1. N2VZr (P4/mmm, No. 123): DFT-PBE (remark: doubtful) spin polarisation in the vicinity of the Fermi level 43.13 %, largest single-site spin moment (m_max) 1.088 μB
2. C3PbSi2 (P3m1, No. 156): WC computed band-gap energy 0.3 eV
3. CuCl2 (P4/mmm): DFT (LDA) (remark: doubtful) density of electronic states g(E) within roughly 0.2 eV on either side of the Fermi level 0.598 states/eV per atom
4. NbO8Si2Y (I-4, No. 82): DFT-PBE (remark: doubtful) average electron effective mass 4.91 m0
5. BiCuS2 (Amm2, No. 38): PBE+D3 formation enthalpy -0.2 eV/atom [measured: BiCuS2 (Pnma): formation enthalpy -138.2 kJ/mol (298 K, EMF)]
6. Si3P4 (P63/m): PBE+D3(BJ) cell volume per atom 21 Å3/atom
7. Br8HfTi (P2, No. 3): DFT-PBE (remark: doubtful) hole effective mass mh* harmonically averaged over directions 1.334 m0
8. Ba2ZrTiO6 (Pmm2), -1.5% biaxial strain in the (001) plane: DFT-PBE computed band-gap energy 2.4 eV [measured: unstrained Ba2ZrTiO6 (alloy, Pm-3m): band gap 3.3 eV (diffuse reflectance)]
9. O6PbSnTi2 (P4/mmm, No. 123), at p = 4.5 GPa: DFT-HSE06 computed band-gap energy 2.2 eV
10. Hf2NbO8Zr (Pmm2, No. 25), ε_[100] = +1.5%, uniaxial: DFT (LDA) (remark: doubtful) density of electronic states g(E) within roughly 0.4 eV on either side of the Fermi level 0.257 states/eV per atom
11. aluminium nitride (AlN), (0001) in-plane biaxial strain of -0.75%: DFT-PBEsol length of lattice vector a 3.091 angstrom, c-axis length 5.011 angstrom, crystallographic density Dx 3.282 g cm⁻³, average distance from each atom to its closest neighbor 1.884 angstrom, shortest N–neighbor distance in the first coordination shell 1.884 angstrom, distance from N to its farthest first-shell neighbor 1.902 angstrom [measured: AlN (hexagonal, P63mc): a = 3.111, c = 4.974 Å (ceramic, after sintering at 4.95 GPa and 1700 C, X-ray diffraction); unstrained AlN (wurtzite, P63mc): density 3.25 g/cm³ (300 K)]
12. Pd4S5Se3 (R3, No. 146), (10-10) in-plane biaxial strain of +2%: DFT-r2SCAN strain energy Es 3.333 meV/atom, average in-plane normal stress (+ tensile, − compressive) 1.671 GPa
13. S3SeTi2 (P3m1, No. 156): PBE+D3(BJ) crystallographic density Dx 4.030 g cm⁻³, average distance from each atom to its closest neighbor 2.431 angstrom, length of lattice vector a 3.387 angstrom, c-axis length 11.24 angstrom, average of the 6 shortest interatomic distances from the Ti site 2.444 angstrom
14. antimony(III) sulfide (Sb2S3) (C2/m, No. 12): PBE+D3(BJ) cell volume per atom 24 Å3/atom [measured: Sb2S3 (Pnma): volume 24.36 Å³/atom (diffraction)]
15. Ge3MgO7 (C2, No. 5): DFT-r2SCAN average electron effective mass 0.32 m0
16. zirconium disulphide (ZrS2), 2D sheet: DFT-PBEsol E_vac − E_CBM 5.3 eV
17. CuAl2-type dimolybdenum boride, (001) in-plane biaxial strain of -1%: DFT-r2SCAN computed band-gap energy 0.0 eV [measured: unstrained Mo2B (I4/mcm): band gap 0 eV (a metal, no gap)]
18. MoReS3Te (P3m1, No. 156), at p = 1.5 GPa: PBE+D3(BJ) relative volume variation -2.946 %
19. MnFe2Co2Ni7 (Pmmm): MEAM (force field) cell volume per atom 11 Å3/atom
20. PbCdSSe (R3m), at 1 GPa: LDA (VWN) hole effective mass mh* harmonically averaged over directions 0.410 m0
21. Mo3SSe7W, 2D sheet, +2% in-plane biaxial strain: GFN1-xTB (tight binding) hole effective mass mh* harmonically averaged over directions 1.699 m0, strain energy Es 7.924 meV/atom, average in-plane stress (tensile positive) 1.915 N/m
22. AlN6Sc4Y (C2/m, No. 12): DFT-PBE computed minimum direct band gap 0.699 eV
23. PtS6TiZr, 2D sheet, same cell size and shape as HfZrTiS6: DFT (LDA) E_vac − E_CBM 5.6 eV
24. HfZrTi2O8 (Pm): DFT-PBE cell volume per atom 19 Å3/atom